Ta2Ru (Cmcm), neutral Ru vacancy, 36-atom cell, Ru-rich
functional: r2SCAN+SOC
remark: doubtful: it includes the strain energy of another functional's geometry
formation energy: 2.60 eV

tetragonal Rb2CuAuCl2Br4(100) surface (I4/mmm), film 14.8 angstroms in thickness
functional: r2SCAN+SOC
remark: doubtful: it includes the strain energy of another functional's geometry
surface energy: 0.14 J/m2

orthorhombic Ca2SnS4(100) surface (Pbam), film 14.1 angstroms in thickness
functional: PBEsol
surface energy: 0.88 J/m2

LaYO2Te (I4mm), Sb substituting for Te, 1 in 5
functional: PBEsol
theoretical widest gap near the Fermi level: 1.239 eV
theoretical gap between filled and empty levels: 0.000 eV

trigonal Pd2In3 (P-3m1)
functional: r2SCAN+SOC
density of states within about 0.4 eV of the Fermi level: 0.256 states/eV per atom

MoSn4S10 (C2/m), sheet, 2 layers
functional: HISS
magnetic moment: 0.13 μB/atom

rhombohedral Cs2TlTiCl6 (R-3), Te at the Cl position (Te_Cl), 1 of 18 replaced
functional: r2SCAN+D3(BJ)
net spin moment of the cell: 2 μB
largest spin moment on one atom: 0.869 μB

rhombohedral AgCu3Ni2Sn2(11-20) surface (R-3m), film 6.4 angstroms in thickness
functional: PBEsol
surface energy: 1.21 J/m2

AgZn2GaS4, slab cut parallel to the (100) plane, film thickness ca. 11 Å, Miller indices {110} referred to the underlying tetragonal lattice
functional: HISS+SOC
theoretical band gap: 3.04 eV

CrB-type ScSi, Pb at the Sc position (Pb_Sc), 1 of 14 replaced
functional: LDA
density of states within about 0.4 eV of the Fermi level: 0.548 states/eV per atom

HfNi2Si2 (I4/mmm), As substituting for Si, 1 in 18
functional: AM05
density of states within about 0.4 eV of the Fermi level: 0.518 states/eV per atom

monoclinic InGaAl4P2Sb4 (Cm)
functional: HSE06
electron effective mass: 0.21 m_e

tetragonal WCr4(110) surface (I4/m), film 4.6 angstroms in thickness
functional: vdW-DF-C09
remark: doubtful: it includes the strain energy of another functional's geometry
surface energy: 4.16 J/m2

rhombohedral SnSb2Te4 (R-3m), Cd at the Sn position (Cd_Sn), 1 of 4 replaced
functional: r2SCAN+rVV10
lattice constant a: 4.327 Å
lattice constant c: 41.69 Å
mean distance from the doped site to its 6 nearest neighbours: 3.046 Å
change in volume per atom: -1.192 %

ScIrSn (P4/nmm)
functional: HSE06
density of states within about 0.4 eV of the Fermi level: 0.216 states/eV per atom

tetragonal Ru2NiCuAl2 (P4mm), neutral Ni vacancy (V_Ni), 24-atom simulation cell, with respect to the elemental phases
functional: PBEsol
formation energy: 1.30 eV

tetragonal V8Mo3WNi4 (I4/mmm)
functional: r2SCAN+rVV10
volume: 13.0 Å³/atom

shcherbinaite (V2O5), Na at the vanadium position (Na_V), 1 of 8 replaced
functional: PBEsol
net spin moment of the cell: 2 μB
largest spin moment on one atom: 0.644 μB

trigonal BaIrSbO6(11-20) surface (P312), film 10.6 angstroms in thickness
functional: r2SCAN+D3(BJ)
largest spin moment on one atom: 0.558 μB

rhombohedral Hf2WGa3 (R-3m)
functional: HSE06
volume: 17.2 Å³/atom

orthorhombic MgTe (Pmmn)
functional: HISS+SOC
theoretical smallest direct gap: 3.350 eV
measured: MgTe (F-43m): band gap = 3.5 eV (quoted in the Experimental column of Table 1)

trigonal AcScTeO6 (P312), neutral interstitial Sc (Sc_i), 27-atom simulation cell
functional: LAK
remark: doubtful: the run may have ended in a false, metastable or unconverged electronic or spin state
net spin moment of the cell: 0.000 μB
largest spin moment on one atom: 0.000 μB

double perovskite La2ZnIrO6(010) surface, film 5.7 angstroms in thickness
functional: PET-OMat-S (machine-learned potential)
surface energy: 1.09 J/m2

monoclinic IrPdSi2(110) surface (P2_1/m), film 8.8 angstroms in thickness
functional: PBEsol
work function: 4.78 eV